compound	symmetry	case	lab value	method	remark	result
TaNbN2	Pc	-	-	MACE-MPA-0 (machine-learned potential)	without LO-TO splitting	highest-frequency Γ mode without LO–TO splitting 528 cm-1
CaN<sub>2</sub>Zn<sub>2</sub>	P-3m1, #164	-	-	r2SCAN	-	directionally averaged hole effective mass (harmonic mean) 0.324 m_e
AlIn<sub>2</sub>Sb<sub>3</sub>	P3m1, #156	-	-	PBEsol	-	compression modulus 46 GPa
CoFe<sub>2</sub>	Fmmm, #69	(001) biaxial strain, ε = -3%	-	PBE	-	maximum distance from Fe to its first-shell neighbors 2.488 Å; out-of-plane strain normal to (001) 2.044 %
NiAs-type BaO	P63/mmc	+1% biaxial strain in the (0001) plane	unstrained BaO (Fm-3m): static permittivity = 34 (at 248 and 333 K, 600 MHz)	r2SCAN	-	static dielectric constant 25.0
GeSi<sub>3</sub>	P3m1, #156	-	-	PBE	-	compression modulus 82 GPa
4H-Ge	P6<sub>3</sub>/mmc, #194	(0001) biaxial strain, ε = +2.4%	-	GFN1-xTB (tight binding)	-	strain energy 11.40 meV atom⁻¹; mean in-plane stress σ<sub>∥</sub> (positive = tensile) 2.877 GPa
NbO<sub>6</sub>Pb<sub>2</sub>Ti	P4/mmm, #123	(110) biaxial strain, ε = +3.6%	-	LDA	-	out-of-plane strain normal to (110) -3.247 %
GaRu3C	Pm-3m	on the lattice of ZrRu3C	-	PET-OMat-S (machine-learned potential)	without LO-TO splitting	highest-frequency Γ mode without LO–TO splitting 443 cm-1
Pt4GeSi	P-6m2	-	-	PBEsol	-	volume per atom 14.9 A^3/atom
Ta3NbP4	Pmmm	-	-	PBEsol	-	heat of formation -0.56 eV per atom
AsGaNSc	P3m1, #156	same cell size and shape as GaAlNAs	-	PBE	-	DOS near E<sub>F</sub> (about ±0.2 eV) 0.109 states/eV per atom
Ru	-	-	volume = 13.55 Å³/atom (diffraction)	EAM (force field)	-	volume per atom 13.6 A^3/atom
Al<sub>4</sub>F<sub>3</sub>N<sub>3</sub>	C2, #5	biaxially strained by +2% in the (001) plane, cell otherwise fixed	-	HSE06@PBE	-	calculated electronic band gap 4.05 eV
AgBiCl4	-	sheet, +4% uniaxial strain along a shortest lattice vector	-	PET-OMat-S (machine-learned potential)	-	strain energy 5.589 meV atom⁻¹; uniaxial stress as force per unit width (positive for tension) 0.872 N/m
C<sub>4</sub>Si<sub>3</sub>Ta	P3m1, #156	-	-	PBEsol	-	volume per atom 11.3 A^3/atom
pyrite-type MgTe<sub>2</sub>	-	(111) biaxial strain, ε = -1.5%	-	rSCAN	-	calculated direct band gap 1.292 eV
21R-SiC	R3m	+4.5% uniaxial strain along [1-100], other dimensions held	unstrained SiC (α, hexagonal, P63mc): hole mass = 1 m_e	PBEsol	-	directionally averaged hole effective mass (harmonic mean) 0.548 m_e; strain energy 30.24 meV atom⁻¹; uniaxial stress σ (positive in tension) 20.21 GPa
K<sub>2</sub>P<sub>4</sub>S<sub>7</sub>	C2/c, #15	-	-	WC	-	CBM effective mass 1.03 m_e
cubic HfO<sub>3</sub>Pb	-	starting symmetry: Pmmm	-	r2SCAN	-	E − E(Pm-3m) 0.00 meV atom⁻¹
GeSi2C2Sn	Cm	-3% uniaxial strain along [001]	-	PBEsol	-	maximum distance from Si to its first-shell neighbors 2.004 Å; average Poisson strain 1.145 %
Li<sub>2</sub>O	Pn-3m, #224	-	-	PBE	doubtful: the cell is unstable against strain in DFT	elastic stiffness constant C<sub>11</sub> 47.75 GPa; elastic stiffness constant C<sub>12</sub> 54.30 GPa; elastic stiffness constant C<sub>44</sub> 32.94 GPa
BiLi<sub>2</sub>O<sub>6</sub>V	R3, #146	(0001) biaxial strain, ε = +1%	-	PBEsol	-	out-of-plane strain normal to (0001) -0.310 %
In2SeS	P-3m1	-1.5% biaxial strain in the (0001) plane	-	PET-OMAD-S+D3(BJ) (machine-learned potential)	without LO-TO splitting	highest-frequency Γ mode without LO–TO splitting 298 cm-1
tetragonal OSZr	P4/nmm, #129	(001) biaxial strain, ε = +0.75%	-	LDA	-	directionally averaged hole effective mass (harmonic mean) 0.434 m_e; strain energy 1.690 meV atom⁻¹; mean in-plane stress σ<sub>∥</sub> (positive = tensile) 2.685 GPa
La2HgPbSi2	Imm2	+0.75% uniaxial strain along [100]	-	PBE	-	DOS near E<sub>F</sub> (about ±0.2 eV) 0.371 states/eV per atom
HfZrO4	P-4m2	at 8 GPa	-	HSE06@PBE	-	calculated electronic band gap 6.23 eV
CdTe<sub>4</sub>Zn<sub>3</sub>	P-43m, #215	-	-	Stillinger-Weber (force field)	-	volume per atom 29.7 A^3/atom
Heusler GeMnNi<sub>2</sub>	Fm-3m, #225	-	-	r2SCAN	-	volume per atom 12.0 A^3/atom
rock-salt BrLi	Fm-3m, #225	under 1 GPa	BrLi (NaCl structure, Fm-3m) at ambient pressure: band gap = 7.6 eV	GW (G0W0 from PBE)	-	calculated electronic band gap 7.31 eV
MoO<sub>9</sub>W<sub>2</sub>	Cmmm, #65	-	-	HSE06@PBE	-	calculated direct band gap 2.604 eV
pyrochlore Lu2Ge2O7	Fd-3m	-	-	PBE0	-	calculated electronic band gap 5.98 eV